First-principles data

[optPBE-vdW] MoRh (P4/mmm): volume = 14.9 Å³ per atom
[DFT-r2SCAN] TiFeO3 (R3c): volume = 10.3 Å³ per atom; vs lab value: TiFeO3 (R-3): volume 10.53 Å³/atom (diffraction)
[MS0] LuCuO2 (R-3m), +2% (10-10) biaxial strain: volume = 14.9 Å³ per atom
[DFT-HSE06] CsAuCuTe2 (Cmme) (remark: doubtful: it relaxed to a cell whose proportions differ from the given one's by over 8%): volume = 34.0 Å³ per atom
[DFT-HSE06] AgSn4 (I4/mmm): volume = 25.0 Å³ per atom
[DFT-HSE06] RaSrSeTe (R3m): volume = 38.6 Å³ per atom
[DFT-PBEsol] Ba2SrS3 (Immm): volume = 30.1 Å³ per atom
[DFT-HSE06] Si4GeC3 (P-43m), +0.8% (001) biaxial strain: volume = 12.7 Å³ per atom
[PET-OMAD-S (machine-learned potential)] Ti6PdAu (Pm-3): volume = 15.8 Å³ per atom
[PET-OMat-S (machine-learned potential)] Y2NiZn (Fm-3m): volume = 20.9 Å³ per atom
[HISS] MgHfPd2 (Cmmm): volume = 17.6 Å³ per atom
[DFT-HSE06] InGaS2Te (Cc): volume = 29.2 Å³ per atom